Cs3As [Fm-3m]; r²SCAN; cell volume per atom 43.3 Å^3/atom [measured: Cs3As (P63cm): volume 46.77 Å³/atom (293 K, diffraction)]
Cs2AgAsSe4 [Fddd], share: 18; r²SCAN0 with 18% exact exchange; r²SCAN0 bandgap (18% Hartree–Fock exchange) 2.16 eV
ordered RbI0.6Br0.2Cl0.2 [R3m]; r²SCAN+rVV10; cell volume per atom 43.9 Å^3/atom
RbHgF3 [P4/mmm]; r²SCAN; density 6.46 g/cm³; decomposition energy (negative if stable) -26 meV atom⁻¹; E_coh per atom 2.94 eV atom⁻¹